{"compound": "alpha-PbO2-type tin(IV) oxide", "method": "GW (G0W0 from PBE)", "computed electronic band gap [eV]": 2.5, "observed": "SnO2 (Pbcn): band gap 3.74 eV (film, optical transmission)"}
{"compound": "strontium titanium trioxide", "space_group": "P4mm, tetragonal", "method": "rigid-ion Morse (force field)", "remark": "doubtful", "volume [Å³ per atom]": 12, "observed": "SrTiO3 (Pm-3m): volume 11.85 Å³/atom (diffraction)"}
{"compound": "PbAs₂S₄", "space_group": "Pnma, orthorhombic", "system": "pressure: 4 GPa", "method": "HSE06@PBE", "computed electronic band gap [eV]": 1.1}
{"compound": "GaAl₃S₄", "space_group": "I4̄2m, tetragonal", "method": "MACE-MPA-0 (machine-learned potential)", "remark": "without LO-TO splitting", "ω_max(Γ) [cm^-1]": 454}
{"compound": "RuCoNi₂Si₈", "space_group": "P4mm, tetragonal", "system": "(001) in-plane biaxial strain of -0.5%", "method": "DFT (PBE)", "strain perpendicular to the (001) plane [%]": 0.609}
{"compound": "RbBi₂", "space_group": "Fd3̄m, cubic", "system": "(001) in-plane biaxial strain of +2%", "method": "DFT (PBE)", "volume [Å³ per atom]": 39}
{"compound": "Hf₃TiSSe₇", "system": "nanosheet, in-plane strain: +2%, biaxial", "method": "DFT (PBE)", "conduction band minimum below the vacuum level [eV]": 5.4}
{"compound": "In₂HfTaSi₂", "space_group": "P3̄m1, trigonal", "method": "DFT (LDA)", "N(E) within ~0.2 eV of E_F [states/eV per atom]": 0.505}
{"compound": "ScYN2", "space_group": "P4/mmm", "method": "DFT (PBEsol)", "lowest zone-center optical phonon frequency (negative if imaginary) [cm^-1]": -135.8}
{"compound": "TiNbMo₂N₄", "space_group": "Cm, monoclinic", "method": "DFT (PBE)", "volume [Å³ per atom]": 10}
{"compound": "YGa₂Al₂N₅", "space_group": "Cm, monoclinic", "method": "PET-OMAD-S+D3(BJ) (machine-learned potential)", "formation enthalpy [eV atom⁻¹]": -1.0}
{"compound": "K3Cl2I", "space_group": "P-6m2", "system": "at 8 GPa", "method": "DFT (PBEsol)", "conduction-band effective mass [m_0]": 0.45}
{"compound": "BCT-zinc monoxide", "method": "r²SCAN+rVV10", "incompressibility [GPa]": 140, "observed": "ZnO (P63mc): bulk modulus 139.9 GPa (ultrasonics)"}
{"compound": "InGa5As5Sb", "space_group": "P3m1", "method": "DFT (r2SCAN)", "formation enthalpy [eV atom⁻¹]": -0.4}
{"compound": "Pb4Si3C", "space_group": "P3m1", "method": "DFT (PBEsol)", "N(E) within ~0.2 eV of E_F [states/eV per atom]": 0.281}
{"compound": "HfZr₂TiSi₄", "space_group": "Pm, monoclinic", "system": "(001) in-plane biaxial strain of +3%", "method": "WC", "N(E) within ~0.2 eV of E_F [states/eV per atom]": 0.291}